DFT results

compound & symmetry & system & functional & remark & result & measured \\
\hline
ordered ZnSe0.5Te0.5 & R-3m, #166 & - & r2SCAN & - & length of lattice vector a 3.879 Å; length of lattice vector c 19.43 Å; calculated density 6.636 g/cm³; mean nearest-neighbour distance 2.728 Å & - \\
Ag2BiAsO6 & R3 & - & PBE+D3 & doubtful: it includes the strain energy of another functional's geometry & formation energy from the elements -0.69 eV per atom & - \\
ordered Ti0.5Hf0.5 & Pmm2, #25 & uniaxial [100] strain of +2% & optB88-vdW & - & N(E) within ~0.2 eV of E_F 0.930 states/eV per atom & - \\
cubic perovskite KMgF3 & Pm-3m & +2.4% biaxial strain in the (001) plane & PBE & - & static k value 7.9 & unstrained KMgF3 (Pm-3m): static permittivity 5.39 (single crystal, infrared reflectivity at room temperature) \\
ZrAg & Pm-3m, #221 & - & r2SCAN & - & formation energy from the elements 0.05 eV per atom & - \\
Y2HfSiO7 & Cm, #8 & - & RPBE & - & average volume per atom 15.2 Å³/atom & - \\
RbSrLaTeO6 & F-43m, #216 & +1.6% (111) biaxial strain, out-of-plane dimension fixed & PBE & doubtful: the cells may differ in a second way, such as a distortion that only some of them made, so their differences needn't come from the stated change & mean nearest-neighbour distance 2.194 Å; shortest O–neighbor distance in the first coordination shell 1.963 Å; longest center-to-vertex distance in the O coordination polyhedron 1.983 Å & - \\
MgZn5O6 & Cm, #8 & (001) biaxial strain, ε = +1.6% & rigid-ion Morse (force field) & - & average volume per atom 11.8 Å³/atom & - \\
NaSbSe2 & R-3m, #166 & - & HSE06@PBE & - & calculated band-gap energy 1.17 eV & NaSbSe2 (Fm-3m): band gap 1.3 eV (298 K, approximate) \\
ordered Cd0.5Hg0.5S & R3m, #160 & (0001) biaxial strain, ε = +1.2% & PET-OMAD-S (machine-learned potential) & - & strain energy 2.045 meV per atom; average in-plane stress (tensile positive) 1.114 GPa & - \\
Nb2WCN2 & Ima2, #46 & - & SevenNet-l3i5 (machine-learned potential) & - & average volume per atom 11.1 Å³/atom & - \\
LiPd & Pm-3m & on the lattice of MgPd & LDA & - & bulk elastic modulus 27 GPa & - \\